First-principles data

crystal; symmetry; case; functional; theoretical widest gap near the Fermi level [eV]; theoretical gap between filled and empty levels [eV]; observed
As4 Th3; I-43d; substitutional yttrium impurity at the thorium site (Y_Th), 1 of 12 replaced; hybrid DFT (HSE06); 0.481; 0.000; undoped As4 Th3 (I-43d): band gap 0.39 eV (experimental value quoted from Schoenes et al.)
B4 Ga1 P5; Imm2; substitutional aluminum impurity at the boron site (Al_B) (site 1 of 2), 1 of 12 replaced; r2SCAN+rVV10; 0.653; 0.653; -